Compound & Space group & Case & Functional & Remark & Maximum zone-center phonon frequency (no LO-TO splitting) [cm^-1] & experiment \\
\hline
CsRbZrCl₆ & F-43m & - & SevenNet-0 (machine-learned potential) & without LO-TO splitting & 306 & - \\
ordered MgS₀.₅Se₀.₅ & P-4m2 & +2.4% biaxial strain in the (001) plane & DFT (PBE) & without LO-TO splitting & 305 & - \\
CaTi₂SnS₆ & P4/mmm & - & PET-OMAD-S (machine-learned potential) & without LO-TO splitting & 411 & - \\
AgPO₃ (silver metaphosphate) & R3m & - & DFT (PBEsol) & without LO-TO splitting & 1202 & - \\
Au₂Ga₂SbBi₃ & Pm & - & MACE-MPA-0 (machine-learned potential) & without LO-TO splitting & 134 & - \\
YZrCl₂ & - & 2D form, +3.6% biaxial strain in its plane & PET-MAD-S 1.6 (machine-learned potential) & without LO-TO splitting & 285 & - \\
CuLaO₂ & R-3m & - & SevenNet-0+D3(BJ) (machine-learned potential) & doubtful: it relaxed to a cell whose proportions differ from the given one's by over 8%; without LO-TO splitting & 371 & CuLaO2 (3-layer polytype, R-3m): highest zone-centre phonon = 652 cm⁻¹ (powder, Raman) \\
InAl₂NP₂ & P3m1 & - & revPBE+D3(BJ) & without LO-TO splitting & 532 & - \\
RbBF4 & P4/mbm & - & PET-MAD-S 1.6 (machine-learned potential) & without LO-TO splitting & 1314 & - \\
SrAl2PbO6 & P4/mmm & - & SevenNet-l3i5 (machine-learned potential) & without LO-TO splitting & 648 & - \\
Pb2GaNbO6 & Amm2 & - & MACE-MPA-0 (machine-learned potential) & without LO-TO splitting & 658 & - \\
rorisite (CaFCl) & - & - & DFT (PBEsol) & without LO-TO splitting & 340 & - \\